{"formula": "BN (boron nitride)", "sg": "F-43m", "case": "+3% (111) biaxial strain", "xc": "DFT (PBE)", "remark": "without LO-TO splitting", "highest zone-center phonon [cm-1]": 1028, "observed": "unstrained BN (zinc blende (cubic), F-43m): highest zone-centre phonon = 1056 cm⁻¹ (Raman scattering)"}
{"formula": "Ga2B2N3As", "sg": "Pmm2", "case": "at 8 GPa", "xc": "DFT-LDA", "electron effective mass [m_e]": 0.41}
{"formula": "In2Ga2AlN5", "sg": "C2221", "xc": "GFN1-xTB (tight binding)", "volume [Å³/atom]": 14.4}
{"formula": "Nb2Ti2CN", "sg": "Pm", "xc": "DFT (PBE)", "density of states within about 0.2 eV of the Fermi level [states/eV per atom]": 0.484}
{"formula": "FeIrP", "sg": "Amm2", "case": "-3% (001) biaxial strain", "xc": "PET-OMat-S (machine-learned potential)", "volume [Å³/atom]": 12.6}
{"formula": "InBiSTe2", "case": "sheet", "xc": "DFT (PBEsol)", "mean distance to the nearest neighbour [Å]": 2.854, "height between the outermost atoms [Å]": 6.888, "lattice constant a [Å]": 4.175, "mean distance from the Bi site to its 3 nearest neighbours [Å]": 2.746}
{"formula": "SrGa2Se4", "sg": "Cccm", "case": "+1.2% biaxial strain in the (010) plane", "xc": "r2SCAN meta-GGA", "hole mass (harmonic mean over directions) [m_e]": 0.710, "energy relative to the unstrained cell [meV/atom]": 1.975, "mean in-plane stress, positive in tension [GPa]": 1.005}
{"formula": "YGa3N4", "sg": "Pc", "xc": "DFT (PBE)", "density [g/cm³]": 5.583, "mean distance to the nearest neighbour [Å]": 1.991, "lattice constant a [Å]": 6.269, "lattice constant b [Å]": 5.876, "lattice constant c [Å]": 6.283, "β of the conventional cell [°]": 114.5}
{"formula": "Cu3PAs", "sg": "Pmm2", "xc": "DFT (PBEsol)", "lattice constant a [Å]": 3.749, "lattice constant b [Å]": 3.875, "lattice constant c [Å]": 5.468, "density [g/cm³]": 6.200, "mean distance to the nearest neighbour [Å]": 2.305}
{"formula": "cubic barium zirconium oxide", "case": "+2% (111) biaxial strain", "xc": "optB88-vdW", "volume [Å³/atom]": 15.6, "observed": "unstrained BaZrO3 (Pm-3m): volume = 14.73 Å³/atom (diffraction)"}
{"formula": "GaN (gallium mononitride)", "sg": "P-6m2", "xc": "PBE+D3(BJ)", "volume [Å³/atom]": 10.1, "observed": "GaN (P63mc): volume = 11.52 Å³/atom (diffraction)"}
{"formula": "MgCdZnO3", "sg": "Cm", "case": "+1.5% (001) biaxial strain", "xc": "r2SCAN meta-GGA", "remark": "doubtful", "hole mass (harmonic mean over directions) [m_e]": 0.849}
{"formula": "TiSi2", "sg": "Fm-3m", "xc": "DFT (PBE)", "magnetic moment [μB/atom]": 0.11}
{"formula": "In3AlO6", "sg": "R3", "xc": "DFT (PBEsol)", "formation energy [eV/atom]": -1.99}
{"formula": "GeBi2Te4", "case": "sheet", "xc": "DFT (PBEsol)", "ionization potential [eV]": 5.15}
{"formula": "M-type LuTaO4", "sg": "C2/c", "case": "-1.5% biaxial strain in the (010) plane", "xc": "DFT (PBE)", "longest distance from Lu to its first shell of neighbours [Å]": 2.436, "strain normal to the (010) plane [%]": 1.176}
{"formula": "Sn3Ge3N8", "sg": "P-6", "case": "-1% (0001) biaxial strain", "xc": "SevenNet-l3i5 (machine-learned potential)", "energy relative to the unstrained cell [meV/atom]": 2.240, "mean in-plane stress, positive in tension [GPa]": -2.393}
{"formula": "InAlO3", "sg": "Pm-3m", "xc": "revTPSS", "density of states within about 0.2 eV of the Fermi level [states/eV per atom]": 0.219}
{"formula": "Hg11Ga4P4Cl16", "sg": "C2/m", "case": "[001] axis strained uniaxially by -2%", "xc": "r2SCAN+D4", "theoretical smallest direct gap [eV]": 2.684}
{"formula": "Sn3V2O8", "case": "sheet, ε_biax = +1.2% in plane", "xc": "DFT (PBE)", "ionization potential [eV]": 5.64}
{"formula": "2H-SiGe", "xc": "SevenNet-0 (machine-learned potential)", "bulk modulus [GPa]": 77}
{"formula": "Pt4PbBi2Sb", "sg": "Pmm2", "case": "+3% biaxial strain in the (001) plane, other dimensions held", "xc": "SevenNet-l3i5 (machine-learned potential)", "energy relative to the unstrained cell [meV/atom]": 25.91, "mean in-plane stress, positive in tension [GPa]": 5.473}
{"formula": "KSrZrNbO6", "sg": "P4/nmm", "case": "+0.75% (001) biaxial strain", "xc": "DFT (PBEsol)", "volume [Å³/atom]": 13.6}
{"formula": "WAl", "sg": "Cmme", "xc": "DFT-LDA", "density of states within about 0.2 eV of the Fermi level [states/eV per atom]": 0.606, "mean Fermi velocity [10⁵ m/s]": 4.821}